{"formula": "stishovite (SiO2)", "sg": "P42/mnm", "xc": "B3PW91", "calculated band gap [eV]": 7.88, "experiment": "optical gap = 8.75 eV (single crystal, 290 K, optical absorption threshold)"}
{"formula": "SiS2", "sg": "Pna21", "xc": "HSE06+D3(BJ)", "calculated band gap [eV]": 4.19}